DFT (r2SCAN) run on GaNi₃ [Pm-3m, No. 221] finished: shear modulus = 91 GPa, Young's modulus = 237 GPa
DFT (r2SCAN) run on A15 PdV₃ [Pm-3n, No. 223] finished: volume = 14 Å³/atom; vs experiment: volume 14.07 Å³/atom (diffraction)
DFT (r2SCAN) run on Ca2MnO4 [I4/mmm], (110) surface finished: surface energy = 1.2 J/m2
DFT (r2SCAN) run on Rh₃FeY₂(10-11) slab [P6₃/mmc, No. 194] finished: surface energy = 1.7 J/m2
diffusion Monte Carlo on cohesion (with LDA's fixed nodes) run on TeSe [P1, No. 1] finished: cohesive energy by diffusion Monte Carlo = 2.448 eV per atom
rev-vdW-DF2 run on IrKAs [P4/nmm, No. 129] finished: energy of formation = -0.4 eV/atom
DFT (r2SCAN) run on Ti₂Sc₂O₇(100) slab [Fd-3m, No. 227] (remark: perhaps lowered by a distortion) finished: surface energy = 1.2 J/m2
DFT (r2SCAN) run on Ti₄ZnN₃ [P6₃/mmc, No. 194] finished: density = 5.53 g/cm³, energy above competing phases = 26 meV/atom, cohesive energy = 5.87 eV/atom, states at Fermi level = 0.53 per eV per atom
r²SCAN+rVV10 run on CuIn2AsS2 [I-4m2] finished: density = 5.15 g/cm³, energy above competing phases = 34 meV/atom, cohesive energy = 3.61 eV/atom, states at Fermi level = 0.00 per eV per atom
DFT (r2SCAN) run on BaAgSeF [P4/nmm] finished: volume = 22 Å³/atom
DFT (r2SCAN) run on Fe5Co4Ge [R-3m], (11-20) surface finished: surface energy = 2.4 J/m2
DFT (r2SCAN) run on V₂Ti₃Si₃ [P6₃/mcm, No. 193] finished: largest atomic moment = 0.73 μB, magnetisation = 0.00 T, size of the spin polarisation at Fermi level = 0.00 %, lead of parallel spins over the best other order = -16 meV per magnetic atom
hybrid DFT (HSE06) run on AlAgTeSe [Cc, No. 9] finished: theoretical band gap = 2.1 eV
DFT (r2SCAN) run on GaLiK₂F₆ [Fm-3m, No. 225] finished: bulk modulus = 56 GPa
PBEsol+DMFT at 600 K with a fixed double counting run on Al₃CoY₃ [C2/m, No. 12] finished: magnetic ions' share of the states at the poorer edge of the gap by DMFT, taken as 0 if there is no gap or a wide band sets it = 0.00 %
DFT (r2SCAN) run on Al₂Ag₉Sr(211) slab [I4₁/amd, No. 141] finished: surface energy = 0.9 J/m2